Pb3S2Te [Immm] by B3PW91 => cell volume per atom 29.6 Å³/atom
Al5 Cu2 Ni2 Rh1 [P4mm], (001) in-plane biaxial strain of -0.5% by SevenNet-l3i5 (machine-learned potential) => cell volume per atom 12.8 Å³/atom
SrPtGa6 [P4/mmm] by MS-PBEl => density of states within about 0.2 eV of the Fermi energy 0.311 states/eV per atom
CaLa2PbO6 [R-3] by DFT (r2SCAN) => median optical transition energy 7.968 eV
In2BiTe [P4/mmm] by DFT-PBEsol => density of states within about 0.2 eV of the Fermi energy 0.381 states/eV per atom, mean Fermi velocity ⟨vF⟩ 9.557 10⁵ m/s, GH 22.63 GPa, isotropic Young's modulus in the Voigt–Reuss–Hill (VRH) scheme 58.92 GPa, c11 74.09 GPa, c12 57.68 GPa
Sb4N6Se [Pnnm] by hybrid DFT (HSE06) => ρ_calc 4.548 g/cm^3, avg. NN distance rNN 1.991 Å, cell length a 6.877 Å, cell parameter along the b axis 8.499 Å, c lattice constant 8.122 Å, average distance from the Se site to its 2 nearest neighbors 2.508 Å
S2 Ta1 [R-3m] by r²SCAN+rVV10 (remark: doubtful: it includes the strain energy of another functional's geometry) => formation energy per atom -1.24 eV per atom [experimental value: S2 Ta1 (P63/mmc): formation enthalpy -354 kJ/mol (powder, Kubaschewski's thermochemical tables)]
wurtzite GaAs by DFT-PBEsol => CBM effective mass 0.03 m₀ [experimental value: GaAs (zinc blende, F-43m): electron mass 0.067 m_e (0 K)]
Sb2AsS2 [C2/m], +2.25% biaxial strain in the (001) plane, other dimensions held by rVV10 => calculated Eg^dir 0.204 eV
Mo1 Nb1 O8 Ti2 [C222] by MS2 (remark: doubtful: the average over energy may be far from the value at the Fermi level itself, and can even change the other way) => density of states within about 0.4 eV of the Fermi energy 0.229 states/eV per atom
Al3 S2 Sb1 Se1 [Cm] by r²SCAN+rVV10 => density of states within about 0.2 eV of the Fermi energy 0.335 states/eV per atom
Cu1 Ge2 Mg4 Pd1 [P-6m2], -1% axial strain in the [1-100] direction by PET-MAD-S 1.6 (machine-learned potential) => total energy per atom referenced to zero strain 0.617 meV/atom, uniaxial stress (tension positive) -1.074 GPa